{"compound": "Ba3Sb2", "space_group": "P-3m1", "method": "DD-RSH-CAM", "theoretical band gap [eV]": 0.79}
{"compound": "Al2NP", "space_group": "#26", "method": "PBEsol", "remark": "doubtful", "mean electronic relative permittivity": 7.850, "mean lattice thermal conductivity at 300 K [W/(m K)]": 50.39, "mean lattice thermal conductivity at 300 K with a single isotope of each element [W/(m K)]": 50.40, "long-wavelength refractive index (mean over directions)": 2.802}
{"compound": "In5P2As3", "space_group": "C2", "method": "r2SCAN", "volume [Å³ per atom]": 27.4}
{"compound": "rock salt HfN", "system": "+1.6% [111] uniaxial strain", "method": "LDA", "volume [Å³ per atom]": 11.1, "experiment": "unstrained HfN (Fm-3m): volume 11.53 Å³/atom (diffraction)"}
{"compound": "KHClI", "space_group": "#6", "system": "P = 4 GPa", "method": "r2SCAN", "remark": "without LO-TO splitting", "highest zone-center phonon [cm⁻¹]": 1122}
{"compound": "CuTiSn", "space_group": "#186", "method": "r2SCAN", "resistivity times mean free path, ρλ (along c) [10⁻¹⁶ Ω m²]": 10.71}
{"compound": "BiSbV2O8", "space_group": "P2", "method": "r2SCAN", "mean electronic relative permittivity": 4.359, "long-wavelength refractive index (mean over directions)": 2.088}
{"compound": "Li5Se", "space_group": "P-62m", "system": "on the lattice of Ag5Se", "method": "r2SCAN", "theoretical band gap [eV]": 0.00}
{"compound": "CuScCl4", "space_group": "#82", "method": "PBEsol", "shear modulus (Hill average) [GPa]": 4.47, "Young's modulus (Hill average) [GPa]": 10.66, "elastic constant C11 [GPa]": 9.40, "elastic constant C12 [GPa]": 1.01, "elastic constant C13 [GPa]": 5.59}
{"compound": "Sr2AuAs", "space_group": "#166", "method": "PET-OMat-S (machine-learned potential)", "shear modulus (Hill average) [GPa]": 17.67, "Young's modulus (Hill average) [GPa]": 43.94, "elastic constant C11 [GPa]": 61.39, "elastic constant C12 [GPa]": 23.77, "elastic constant C13 [GPa]": 18.74, "elastic constant C33 [GPa]": 30.03}
{"compound": "La2Pd2Sn", "space_group": "#71", "method": "PET-OMat-S (machine-learned potential)", "bulk modulus [GPa]": 71}
{"compound": "La2InSi2", "space_group": "Immm", "method": "PBEsol", "phonon-limited resistivity at 300 K [μΩ cm]": 44.7}
{"compound": "Se", "space_group": "#152", "method": "PET-OMat-S+D3(BJ) (machine-learned potential)", "volume [Å³ per atom]": 25.3, "experiment": "volume 26.10 Å³/atom (diffraction)"}
{"compound": "CdRu2Al3", "space_group": "#123", "method": "LDA", "volume [Å³ per atom]": 14.5}
{"compound": "ScZrRuRh", "space_group": "P4mm", "method": "MACE-MPA-0 (machine-learned potential)", "lowest optical phonon at the zone centre (negative if imaginary) [cm⁻¹]": 118.6}
{"compound": "CsSbTe2", "space_group": "#160", "method": "OFR2", "remark": "doubtful", "hole mass (harmonic mean over directions) [m_e]": 1.415}
{"compound": "ZrTiO2", "space_group": "#150", "method": "r2SCAN", "volume [Å³ per atom]": 11.7}
{"compound": "BaHN", "space_group": "#62", "method": "PBEsol", "bulk modulus [GPa]": 26}
{"compound": "DyPtSi3", "space_group": "#107", "method": "PBEsol", "density [g/cm³]": 8.593, "mean distance to the nearest neighbour [Å]": 2.512, "lattice constant a [Å]": 4.208, "lattice constant c [Å]": 9.642, "mean distance from the Pt site to its 5 nearest neighbours [Å]": 2.381}
{"compound": "Hf2CSb", "space_group": "#166", "method": "PBEsol", "remark": "without LO-TO splitting", "highest zone-center phonon [cm⁻¹]": 588}
{"compound": "Mg2AgSb", "space_group": "#225", "method": "LDA", "formation energy [eV per atom]": -0.15}
{"compound": "NaCl-type GaN", "system": "+1% [001] uniaxial strain", "method": "r2SCAN", "remark": "without LO-TO splitting", "highest zone-center phonon [cm⁻¹]": 283, "experiment": "unstrained GaN (F-43m): highest zone-centre phonon 552 cm⁻¹"}
{"compound": "Ba3NbSn2O9", "space_group": "#164", "method": "r2SCAN-L", "density of states within about 0.4 eV of the Fermi level [states/eV per atom]": 0.283}
{"compound": "SiTeS", "space_group": "#24", "method": "PBEsol", "formation energy [eV per atom]": -0.30}